First-principles data

| formula | space group | system | measured | theory | remark | highest zone-center phonon frequency [cm-1] |
|---|---|---|---|---|---|---|
| half-Heusler YNiBi | - | - | - | SevenNet-l3i5 (machine-learned potential) | without LO-TO splitting | 168 |
| KIn₂CAs | P4mm | - | - | PET-OMat-S (machine-learned potential) | without LO-TO splitting | 324 |
| AgCuIn₄ | I422 | - | - | PBE | without LO-TO splitting | 181 |
| ordered In₀.₅Ga₀.₅S | P3m1 | - | - | PET-OMAD-S+D3(BJ) (machine-learned potential) | without LO-TO splitting | 338 |
| Au₆BSi₂ | P6̄2m | - | - | PET-OMat-S (machine-learned potential) | without LO-TO splitting | 439 |
| AlZr | P6̄m2 | - | - | PBE | without LO-TO splitting | 295 |
| ScTaO₄ | Cmmm | under biaxial strain of -2.4% in the (001) plane | - | PBE | without LO-TO splitting | 837 |
| BaMoSe₄ | I4₁/a | - | - | WC | without LO-TO splitting | 358 |
| ZnO | - | under biaxial strain of -1.6% in the (0001) plane | unstrained ZnO (P63mc): highest zone-centre phonon = 551.7 cm⁻¹ (single crystal, 10 K, inelastic neutron scattering) | SevenNet-l3i5+D3(BJ) (machine-learned potential) | without LO-TO splitting | 544 |
| ordered Mg₀.₇₅Cd₀.₂₅O | Pm3̄m | under an applied pressure of 1.5 GPa | - | PBEsol | without LO-TO splitting | 576 |
| Na₂LiFeF₆ | P3̄m1 | - | - | PBE+U | without LO-TO splitting | 670 |
| zincblende Si₀.₅Ge₀.₅ | - | under biaxial strain of +0.75% in the (001) plane | Si0.5Ge0.5 (diamond-type random alloy, Fd-3m): highest zone-centre phonon = 490 cm⁻¹ (film, 300 K, Raman scattering) | SevenNet-0 (machine-learned potential) | without LO-TO splitting | 330 |